First-principles data

Within r2SCAN, K₃Ga₃As₄ (Pnna) (no spin) is found to have a calculated VBM–CBM gap of 1.3 eV.
ilmenite AgSbO₃ was studied in r²SCANh, where its calculated VBM–CBM gap equals 1.6 eV. Measurements on it find a band gap of 2.5 eV (ilmenite, ceramic, 300 K, spectroscopic ellipsometry).